Q: What does GFN1-xTB (tight binding) give for ordered Ga0.75Al0.25P0.5As0.5 (Cm, no. 8) (-1.5% uniaxial strain along [001])?
A: The volume is 22.5 Å³ per atom.

Q: What does PBE give for Nb4AlN5 (C2/m, no. 12) (-1% biaxial strain in the (100) plane)?
A: The density of states within about 0.2 eV of the Fermi level is 0.347 states/eV per atom and the mean in-plane stress, positive in tension is -3.410 GPa.

Task: estimate the PBE result for MnRhNiGe (F-43m, no. 216).
Answer: density of states within about 0.2 eV of the Fermi level 0.814 states/eV per atom, mean Fermi velocity 3.491 10⁵ m/s, spin polarisation near the Fermi level -33.10 % and largest spin moment on one atom 3.517 μB

Task: estimate the r2SCAN result for In2Hf2O7 (Fd-3m, no. 227) (at 6 GPa).
Answer: hole mass (harmonic mean over directions) 1.258 m_e

Task: estimate the PET-OMat-S (machine-learned potential) result for Pt3LiPd (Cm, no. 8).
Answer: energy relative to the P2/m order 83.16 meV/atom

Task: estimate the PBEsol result for RuNiAl2 (Pmmm, no. 47) (P4/mmm order with 33% unlike pairs).
Answer: volume 12.6 Å³ per atom

Task: estimate the rVV10 result for WZrSe2Te2 (P3m1, no. 156).
Answer: density of states within about 0.2 eV of the Fermi level 0.343 states/eV per atom

Task: estimate the PBE result for cubic lead titanium oxide.
Answer: formation energy -2.25 eV per atom
Experiment gives PbTiO3 (P4mm) a formation enthalpy of -2.4765 eV/atom (298 K).

Q: What does PBEsol give for cubic Laves phase LaAl2 (Fd-3m) (remark: doubtful)?
A: The density of states within about 0.2 eV of the Fermi level is 0.641 states/eV per atom.

Q: What does SCAN give for TiMoSe2Te2 (P-6m2, no. 187) (on the lattice of WMoSe2Te2)?
A: The density of states within about 0.2 eV of the Fermi level is 0.494 states/eV per atom.

Task: estimate the PBE0@PBE result for Ga3Al2As2Sb3 (Cm).
Answer: calculated smallest direct gap 1.618 eV

Q: What does WC give for FeB (iron monoboride) (Pnma, no. 62) (-2.4% uniaxial strain along [010])?
A: The net magnetic moment is 0.57 μB per atom.
In experiments on unstrained FeB (Pnma), the saturation moment per atom is 0.549 μB (powder, magnetometry).